ZnSiSbAs [C2] (superlattice period 3 + 3) was studied in PET-OMat-S (machine-learned potential), where its formation energy equals -0.05 eV/atom.
Ni2AuCuCo [Pmn21] (superlattice period 2 + 2) was studied in GGA-PBEsol, where its density of states within about 0.4 eV of the Fermi level equals 1.149 states/eV per atom, its spin polarisation near the Fermi level equals -46.21 % and its largest spin moment on one atom equals 1.754 μB.
Within GGA-PBEsol, CdSiN2 [I-42d] is found to have a mean electron effective mass of 0.30 m_e.
ordered Ta0.5Nb0.5Te2 [P3m1] (superlattice period 2 + 2) was studied in rev-vdW-DF2, where its calculated band gap equals 0.00 eV.
Within vdW-DF, Ru2ZrSiGe [P4/mmm] (superlattice period 1 + 1) (remark: doubtful: the k-mesh, or the interpolation on it, may be too coarse) is found to have a density of states within about 0.4 eV of the Fermi level of 0.474 states/eV per atom.
ZnMgC [F-43m] (superlattice period 1 + 1) was studied in GGA-PBEsol (remark: doubtful), where its mean electron effective mass equals 0.08 m_e.
In2ZnCu4Mn [P4/mmm] was studied in GGA-PBEsol, where its density equals 8.825 g/cm³, its mean distance to the nearest neighbour equals 2.653 Å, its lattice constant a equals 4.104 Å, its lattice constant c equals 6.749 Å and its mean distance from In to its 12 nearest neighbours equals 2.738 Å.
Co2Ir2SiGe [P4/nmm] (superlattice period 2 + 2) was studied in r²SCAN, where its volume equals 12.9 Å³/atom.
Within rVV10, Ni3CoSe2S2 [Cmm2] (superlattice period 1 + 1) is found to have a net magnetic moment of 0.19 μB/atom.
Within r²SCAN, Hf3Zr3Ru4Ir2 [Pmma] (2 + 2 superlattice) is found to have a mean distance from Zr to its 8 nearest neighbours of 2.851 Å.
Within r²SCAN, HgCd2Se2Te [Imm2] is found to have a formation energy of -0.54 eV/atom.
Within GGA-PBEsol, Ir3Ge2 [P-3m1] is found to have a volume of 15.2 Å³/atom.
NbSeS [R3m] (4 + 4 superlattice) was studied in r2SCAN+D3(BJ), where its elastic constant C33 equals 51.03 GPa, its elastic constant C44 equals 11.39 GPa and its Poisson's ratio (Hill average) equals 0.262.
Within AM05, ordered Cr3Sn0.5Ge0.5 [P-6m2] (superlattice period 1 + 1) is found to have a density of states within about 0.4 eV of the Fermi level of 1.248 states/eV per atom.
Within HSE, CdZn5Se3S3 [R3] (1 + 1 superlattice) is found to have a calculated band gap of 2.34 eV.
IrNbSi [F-43m] was studied in r²SCAN, where its volume equals 17.3 Å³/atom. When IrNbSi (Pnma) is measured, the volume is 14.76 Å³/atom (diffraction).
ScZrP2 [R-3m] was studied in SG4, where its formation energy equals -1.52 eV/atom.
rutile vanadium dioxide [P42/mnm] was studied in LAK, where its calculated band gap equals 0.00 eV. When VO2 (phase not stated) is measured, the band gap is 0.67 eV (semiconducting state, below transition).
Ca2LaGeN [P4/mmm] was studied in SevenNet-0 (machine-learned potential), where its volume equals 23.3 Å³/atom.
TiHfGe [P4/mbm] (superlattice period 1 + 1) was studied in PET-OMat-S (machine-learned potential), where its volume equals 18.0 Å³/atom.
Within vdW-DF, BiIn2CoLa [P4/mmm] is found to have a density of states within about 0.4 eV of the Fermi level of 0.818 states/eV per atom, a shear modulus (Hill average) of 17.27 GPa, a Young's modulus (Hill average) of 46.47 GPa, an elastic constant C11 of 105.4 GPa, an elastic constant C12 of 29.05 GPa and an elastic constant C13 of 28.23 GPa.
Within HSE, Er2SbSe [R-3m] is found to have a net magnetic moment of 1.52 μB/atom.
Within r²SCAN, GaAlTiCd [Pmmm] (superlattice period 3 + 3) is found to have a density of 6.384 g/cm³, a mean distance to the nearest neighbour of 2.846 Å, a lattice constant a of 3.967 Å, a lattice constant b of 4.098 Å, a lattice constant c of 12.34 Å and a mean distance from Ga to its 12 nearest neighbours of 2.873 Å.
D0a Ni3Ta was studied in r²SCAN, where its lattice constant a equals 4.212 Å, its lattice constant b equals 5.065 Å, its lattice constant c equals 4.509 Å, its density equals 12.32 g/cm³, its mean distance to the nearest neighbour equals 2.505 Å and its mean distance from Ta to its 12 nearest neighbours equals 2.584 Å. Experiment gives Ni3Ta (Pmmn) a = 4.24, b = 5.1, c = 4.52 Å (diffraction, on the paper's own axes).
Within r²SCAN, YInN [P3m1] (4 + 4 superlattice) is found to have a formation energy of -0.62 eV/atom.
Within GFN1-xTB (tight binding), 3R-WSe2 [R3m] (remark: doubtful: it relaxed to a cell whose proportions differ from the given one's by over 8%) is found to have an elastic constant C44 of 17.95 GPa and a Poisson's ratio (Hill average) of 0.206.
Within GGA-PBEsol, MoWAg2CuAl3 [Pm] (2 + 2 superlattice) is found to have a formation energy of 0.17 eV/atom.
Within GGA-PBEsol, SnLa3Mg2 [Cmmm] is found to have a formation energy of -0.35 eV/atom.
PtNiFe2V [P2/c] (superlattice period 2 + 2) was studied in vdW-DF2 (remark: doubtful), where its net magnetic moment equals 0.77 μB/atom.
PtAlMo6 [Pm-3] (superlattice period 1 + 1) was studied in PBEsol+DMFT, where its largest lasting moment of a d shell in the paramagnet equals 0.000 μB, its largest instantaneous moment of a d shell equals 1.767 μB and its mass enhancement of the quasiparticles equals 1.099.
Ga4Se4TeS [Pmm2] (superlattice period 2 + 2) was studied in B3LYP, where its onset of strong absorption (10 per μm) equals 3.666 eV, its reflectance at 589 nm equals 18.62 %, its refractive index at 589 nm equals 2.518, its extinction coefficient at 589 nm equals 0.000, its refractive index at 193 nm equals 2.601 and its extinction coefficient at 193 nm equals 1.922.
Within r²SCAN, Mo2NbZrSiGe [P21] (superlattice period 2 + 2) is found to have a mean distance from Si to its 9 nearest neighbours of 2.667 Å and a mean distance from Ge to its 9 nearest neighbours of 2.697 Å.